First-principles data

lanthanum lutetium oxide in P-3m1 | MACE-MPA-0 (machine-learned potential) | volume per atom: 14.6 A^3/atom
cadmium tetraphosphide in P21/c | DFT-LDA | volume per atom: 19.7 A^3/atom; vs observed: volume 20.67 Å³/atom (diffraction)
BaMg2P2 in P-3m1 | DFT-LDA | volume per atom: 23.9 A^3/atom
LaNi4Cu in P-6m2 | CHGNet 0.3.0 (machine-learned potential) | volume per atom: 14.5 A^3/atom
Ta3Nb2VN6 in P-6, -0.5% uniaxial strain parallel to [0001] | DFT (PBE) | volume per atom: 11.2 A^3/atom
Mo3IrCuAl3 in P3m1, under biaxial strain of +2% in the (0001) plane | PET-MAD-S 1.6 (machine-learned potential) | volume per atom: 16.1 A^3/atom
alpha-quartz SiO2 in P3221, +1% biaxial strain in the (0001) plane | non-SCC DFTB (tight binding) | volume per atom: 12.5 A^3/atom; vs observed: unstrained SiO2 (P3221): volume 13.03 Å³/atom (diffraction)
SrFe2Nb2O9 in Aea2 | PBE+U | volume per atom: 14.5 A^3/atom
YSc2In2N5 in R3m, R3m configuration, 25% heteroatomic pairs | DFT (PBEsol) | volume per atom: 12.4 A^3/atom
WRh3 in P63/mmc | DFT (PBE) | volume per atom: 14.4 A^3/atom; vs observed: volume 14.00 Å³/atom (diffraction)
HfNb5C3N3 in Cm | PET-OMAD-S (machine-learned potential) | volume per atom: 11.0 A^3/atom
rock-salt lanthanum monoselenide in Fm-3m | rev-vdW-DF2 | volume per atom: 28.4 A^3/atom; vs observed: volume 27.60 Å³/atom (diffraction)
In3Al5N8 in P3m1 | DFT (PBEsol) | volume per atom: 12.3 A^3/atom
GeSnC2 in R3m, +2.4% uniaxial strain parallel to [0001] | PET-OMat-S (machine-learned potential) | volume per atom: 15.0 A^3/atom
Cs4WTeO6 in P3 | DFT-LDA | volume per atom: 25.0 A^3/atom
WCrO6 in Cmmm | PET-OMAD-S (machine-learned potential) | volume per atom: 13.7 A^3/atom
rock-salt ZrSe in Fm-3m | TPSS | volume per atom: 20.5 A^3/atom
TbGd4Tl3 in I4/mcm | PBE+U | volume per atom: 29.6 A^3/atom
Co4VZrSi4 in C2/m | DFT (PBEsol) | volume per atom: 12.7 A^3/atom
Ga4TeSe3 in P3m1 | rev-vdW-DF2 | volume per atom: 26.3 A^3/atom
TiTaMo6 in P4/mmm, at 6 GPa | EAM (force field) | volume per atom: 15.7 A^3/atom
MoV3O8 in Cm, at 3 GPa | SevenNet-0 (machine-learned potential) | volume per atom: 12.3 A^3/atom
Li2MgSiGe2 in R3m | PET-OMat-S (machine-learned potential) | volume per atom: 19.2 A^3/atom
Sn2Pb5Si in P3m1 | DFT (PBEsol) | volume per atom: 36.5 A^3/atom
InGaAsSb in Pm | PET-MAD-S 1.6 (machine-learned potential) | volume per atom: 28.6 A^3/atom
CsPbBrCl2 perovskite in P4/mmm, +0.75% uniaxial strain parallel to [001] | DFT (PBEsol) | volume per atom: 37.5 A^3/atom
Cu2BiSb in P-6m2, under biaxial strain of -1% in the (0001) plane | PET-OMAD-S (machine-learned potential) | volume per atom: 19.6 A^3/atom
KP2 in Fd-3m | PBE+D3(BJ) | volume per atom: 19.2 A^3/atom
BaSrHf2O6 in P4/mmm, under biaxial strain of +1.6% in the (110) plane | PET-OMAD-S (machine-learned potential) | volume per atom: 14.3 A^3/atom
BaSrZr2O6 in P4/mmm | CHGNet 0.3.0 (machine-learned potential) | volume per atom: 15.1 A^3/atom
Hf2Zr2WC5 in R-3m, under biaxial strain of -1% in the (0001) plane | PET-OMAD-S (machine-learned potential) | volume per atom: 11.8 A^3/atom
YTiO3 in R-3c | SevenNet-l3i5 (machine-learned potential) | volume per atom: 11.8 A^3/atom; vs observed: YTiO3 (Pnma): volume 11.47 Å³/atom (127 K, diffraction)